DFT results

Q: What does r2SCAN+rVV10, harmonic give for CuScTe₂Zr₅ (Amm2, orthorhombic) (element: Te)?
A: The r2SCAN-calculated lowest optical vibrational frequency at Γ (minus sign for imaginary modes) is 100 1/cm, the max. phonon frequency at q = 0 (r2SCAN, without NAC) is 224 1/cm, the lowest phonon frequency at cell-doubling wave vectors from r2SCAN (negative values denote imaginary modes) is 65 1/cm, the frequency of the most unstable phonon mode from r2SCAN (negative, or 0 if all modes are stable) is 0 1/cm, the highest lattice vibrational frequency from the r2SCAN meta-GGA is 263 1/cm and the r2SCAN phonon frequency averaged over all modes is 155 1/cm.

Q: What does r2SCAN+rVV10 give for AsOYZn (R3̄m, rhombohedral)?
A: The ΔH_f is -2.05 eV per atom.

Task: estimate the Boltzmann equation in PET-MAD, on a structure that the potential relaxed and DFT didn't result for Ga₄Ge₁₉K₄ (P4̄3n, cubic) (temperature: 300).
Answer: relative coherence contribution to the lattice thermal conductivity at 300 K (BTE, machine-learned potential) 9.65 %, 4ph share of the total scattering rate of heat-carrying phonons at 300 K (phonon BTE with an ML potential) 10.5 %, phonon mean-free-path at a normalised accumulated thermal conductivity of 0.5 at 300 K (Peierls–Boltzmann equation, ML interatomic potential) 94.9 nm, κ_ph(300 K) along a from Boltzmann transport with a machine-learned force field 3.00 W m-1 K-1, lattice thermal conductivity along the b axis at 300 K from the Boltzmann transport equation with a machine-learning potential 3.00 W m-1 K-1 and c-axis κ_lat at 300 K from Boltzmann transport with a machine-learned force field 3.00 W m-1 K-1

Task: estimate the r²SCAN result for NiAs-type manganese(II) telluride.
Answer: modulus of elasticity in shear 25 GPa and Young's modulus 65 GPa
In experiments on MnTe (F-43m), the Young's modulus is 34 GPa (film, nanoindentation on the).